bare Pt(111), reaction Hf(NMe2)4 → C8H23HfN4* + H* (by C-H scission; Hf(NMe2)4 = tetrakis(dimethylamido)hafnium) at a full inhibitor layer of ethanol (bound by EtOH → C2H5O* + ½ H2; 4.2 per nm²), 1.67 nm² cell / optB88-vdW//r2SCAN+rVV10 (remark: not checked against measurements; the reference layer relaxed to a lower form) / adsorbed-product state energy with respect to the isolated reactants -1.20 eV
Sr2TiO4 in the Ruddlesden-Popper structure with 2 substitutional Ca on the Sr sublattice per 4-formula-unit cell, lowest arrangement found, stress-free, space group Cm, the ideal Ruddlesden-Popper cell's axes a ≤ b / DFT (PBEsol) (remark: the same calculation in r2SCAN+rVV10 missed its lab check; its symmetry isn't settled) / frequency of the a-polarised soft phonon 126 cm-1 / soft-mode frequency along the b axis 28 cm-1 / soft-mode frequency along the c axis 227 cm-1 / a-axis soft-mode contribution normalized to the a-axis ionic dielectric constant 0.30 / fractional soft-mode contribution to ε_ion along b 0.33 / soft-mode dielectric strength normalised to the sum over all polar phonons (E ∥ c) 0.10
clean Ru(0001), reaction Hf(NMe2)4 → Hf(NMe2)3* + NMe2* (Hf(NMe2)4 = tetrakis(dimethylamido)hafnium) at a full inhibitor layer of C6H6 (bound by C6H6 → C6H6*; 2.5 per nm²), less one molecule per cell,, 10 Pa gas pressure, 1.57 nm² cell / transition-state theory on rev-vdW-DF2//r2SCAN+rVV10 (remark: not checked against measurements; the inhibitors move aside, over an unknown barrier; with estimated vibrations) / base-10 logarithm of the unimolecular rate constant from the adsorbed state in s⁻¹ at 250 °C 8.7
Si adatom on the Pd-terminated Pd2Si(10-11) surface (Fe2P structure), unreconstructed, termination with the lowest surface energy / PBEsol + transition-state theory with r2SCAN vibrations (remark: the same calculation in r2SCAN missed its lab check on pure metals' adatoms; the vibrations may not be converged with the k-points; the crystal distorts easily, so it may depend on the cell; may be far off, as the crystal is nearly unstable; the path runs obliquely to this direction) / log10 of the defect diffusivity perpendicular to [010] in cm²/s at 300 °C -8.0 / log10 [δ_sD_s (cm³/s)] across [010], 100 °C, stoichiometric compound -31.7 / log10 [δ_sD_s (cm³/s)] across [010], 300 °C, stoichiometric compound -24.0 / log10 [δ_sD_s (cm³/s)] across [010], 400 °C, stoichiometric compound -21.9
hexagonal Au1 La1 Sn1 in P6_3mc / DFT (r2SCAN) / a 4.760 Å / unit-cell parameter c 8.074 Å [expt.: a = 4.738, c = 7.863 Å (LiGaGe-type hexagonal, single crystal, 296 K, single-crystal XRD)]
amorphous InGaZnO4 (cooled at 3 K/ps), Ga atom (with a share of the trapped electrons; neighbours O at 1.87, 1.87 and 1.98 Å; nearest metal In at 2.60 Å; 1.51 Å from the defect) at an O vacancy holding one H (charge -1; as H on metal; the missing O was bonded to 2 In and 1 Ga; nearest metals Ga at 1.5 Å, In at 1.8 Å, In at 2.3 Å, Zn at 3.1 Å and Zn at 3.2 Å) / HSE06 ΔSCF on r2SCAN geometries (remark: not checked against measurements; a learned potential made the glass; it may ionize in a larger cell; metals trap two of the electrons, and in HSE06 such forms are almost never as stable as charge +1; without the cell's charged background, about 0.2 eV higher per unit of positive charge) / Ga 2p XPS binding energy shift vs. the mean over Ga atoms in the defect-free film -0.58 eV
monoclinic (P21/c) ZrO2 with Ta on 12.5% of cation sites and N on 6.25% of anion sites, unstressed, disorder represented by a single Zr28Ta4O60N4 quasirandom cell / r2SCAN+rVV10 / effective coordination number of N 3.7 / average bond length of N 2.124 Å
aniline on the clean Ta(110) surface, non-dissociative adsorption, θ = 0.81 nm⁻² / rev-vdW-DF2 / shortest C(adsorbate)-Ta(surface) bond length 2.33 Å
clean Mo(110), reaction [C6H17N2Si]* + HfCl4 → Cl* + [C6H17N2Si]HfCl3* at a full inhibitor layer of bis(dimethylamino)dimethylsilane (bound by SiMe2(NMe2)2 → SiC6H17N2* + ½ H2; 2.0 per nm²), 10 Pa gas pressure, 1.54 nm² cell / transition-state theory on optB88-vdW//r2SCAN+rVV10 (remark: not checked against measurements; an unconfirmed saddle; with estimated vibrations) / base-10 logarithm of the unimolecular rate constant from the adsorbed state in s⁻¹ at 250 °C 4.0
SiO2(101) (α-cristobalite, 4.9 F/nm²), etch step (*O)3SiF + ClF3(g) → (*O)2SiF2 + *OClF2 (ClF3 breaking the Si-O back bond), 1.63 nm² slab model / r2SCAN+rVV10 (remark: not checked against measurements) / E_ads of the reactant (negative if bound) -0.37 eV
CH3NH on Al/Ir-terminated IrAl(110) / RPBE//rev-vdW-DF2 (remark: the same calculation in rev-vdW-DF2 missed its lab check) / formation energy referenced to gas-phase CH4, NH3 and H2 1.19 eV
a-Al2O3 with an OH site density of 7.2 sites/nm², MoOCl4 adsorbed on a full inhibitor layer of butylphosphonic acid (bound by BuPO3H2 + OH* → PC4H10O3* + H2O; 5.4 per nm²), less one molecule per cell,, slab cell with a surface area of 1.11 nm² / optB88-vdW//r2SCAN+rVV10 (remark: not checked against measurements; includes a rearrangement of the surface; one patch of a glass that a learned potential made; the reference layer relaxed to a lower form; the slab has a lower form) / adsorption energy for molecular (undissociated) adsorption, negative if favorable -1.10 eV